TiNb4Mo5 (P4/mmm), (110) surface, 6.8 Å film; GGA-PBEsol; calculated electronic band gap: 0.00 eV
Pb2HgS3 (1 0 0) surface (C2/m, No. 12), 6.0 Å thin film; DFT-LDA (remark: doubtful: the gap is so narrow that the bands may be crossed or inverted); calculated electronic band gap: 0.07 eV
Sc4GeO8 (1 1 0) surface (C2/m, No. 12), 8.9 Å thin film; HSE; calculated electronic band gap: 4.95 eV
MgHgS2 (Cm, No. 8); sX-LDA; calculated electronic band gap: 1.72 eV
Co2Pt4Ni3 (C2/m); HISS; calculated electronic band gap: 0.00 eV
Bi3AsTe3 (0 1 0) surface (P2_1/m, No. 11), 10.8 Å thin film; HSE; calculated electronic band gap: 0.00 eV
ScRu4Sn3 (1 0 0) surface (I4/mmm, No. 139), 4.5 Å thin film; HSE; calculated electronic band gap: 0.00 eV
cesium selenide, (010) thin film, ca. 10 Å thick, outermost cesium exchanged for thallium; HSEsol; calculated electronic band gap: 2.58 eV
NbAuAl (11-20) surface (P-6m2, No. 187), 10.9 Å thin film; HSE12s; calculated electronic band gap: 0.00 eV
Cs2MoOCl5 (1 0 0) surface (I4mm, No. 107), 7.2 Å thin film; HSE12s; calculated electronic band gap: 3.26 eV
Y2Sc2AlN5 (C2/m, No. 12); r2SCAN+SOC; calculated electronic band gap: 0.68 eV
SrAuP (11-20) surface (P-6m2, No. 187), 4.3 Å thin film; vdW-DF2; calculated electronic band gap: 0.40 eV
TaV5W6 (Immm), (001) surface, 13.0 Å film; GGA-PBEsol; calculated electronic band gap: 0.00 eV
BeNa2SiSe4 (I-4, No. 82); evGW0@r2SCAN; calculated electronic band gap: 4.47 eV
RhNi3Si2 (Pmc21), (010) surface, 13.8 Å film; r²SCAN; calculated electronic band gap: 0.00 eV
1T-niobium diselenide; HSE12; calculated electronic band gap: 0.00 eV [experiment: NbSe2 (P63/mmc): band gap = 0 eV (a metal, no gap)]
MgCdSSe (1 1 0) surface (P4/mmm, No. 123), 10.9 Å thin film; HSE; calculated electronic band gap: 0.96 eV
Pd3Ge4 (11-20) surface (R-3m, No. 166), 9.8 Å thin film; r²SCAN; calculated electronic band gap: 0.00 eV
Zn2Cd2STe3 (Cmm2, No. 35); HSE; calculated electronic band gap: 1.53 eV
CoNiAl3 (P3m1, No. 156); revTPSS; calculated electronic band gap: 0.00 eV
BaAlSiF (P4/nmm), (100) surface, 8.4 Å film; r2SCAN+D4+SOC; calculated electronic band gap: 0.25 eV
Ti5O2, (001) thin film, around 8 Å in thickness; HSE; calculated electronic band gap: 0.00 eV
TiVC2 (P63/mmc); r²SCAN; calculated electronic band gap: 0.00 eV
CaY2Ru (1 1 0) surface (P4/mmm, No. 123), 9.6 Å thin film; HISS; calculated electronic band gap: 0.00 eV
Hg2SiTe4 (1 0 1) surface (I-42m, No. 121), 16.7 Å thin film; r²SCAN; calculated electronic band gap: 1.25 eV
Cd4ZnHgTe6 (P1); GW (G0W0 from r2SCAN); calculated electronic band gap: 1.33 eV
SrH4N2 (1 1 0) surface (I4_1/amd, No. 141), 9.6 Å thin film; DFT-LDA; calculated electronic band gap: 2.27 eV
Y2PtSi (P2_1/m, No. 11); HSEsol+SOC; calculated electronic band gap: 0.00 eV
TaCo2Ni, (0001) film, about 12 Å thick (on the ordered crystal's own axes), with Ir for the outermost Co; r²SCAN; calculated electronic band gap: 0.00 eV
LaB2C6 (P6/mmm, No. 191); HSE12; calculated electronic band gap: 0.00 eV
Bi2SSe2 (Pnma, No. 62); HSE12; calculated electronic band gap: 1.88 eV
MgLaPt4Al2 (R-3m, No. 166); HSE; calculated electronic band gap: 0.00 eV